Calculated properties

orthorhombic Cu₃S₄Sb (Pmn2₁, #31) / r2SCAN+rVV10 / cell volume per atom: 19.1 Å³ per atom; vs expt.: Cu3S4Sb (I-42m): volume 19.49 Å³/atom (diffraction)
B3 AlP / DFT (r2SCAN) / cell volume per atom: 20.6 Å³ per atom
Mg3In2Se6 (R3) / r2SCANh / cell volume per atom: 28.1 Å³ per atom
tetragonal HfMg₈Pd₄₀Sb₇ (I4/mmm, #139) / DFT (r2SCAN) / cell volume per atom: 16.9 Å³ per atom